{"formula": "rutile GeO2", "sg": "P42/mnm", "xc": "MS2", "elastic modulus C33 [GPa]": 591, "elastic modulus C44 [GPa]": 155, "elastic modulus C66 [GPa]": 248, "lab value": "C33 599.4 GPa (rutile structure, 298 K), C44 161.5 GPa (rutile structure, 298 K), C66 258.4 GPa (single crystal, ultrasonics)"}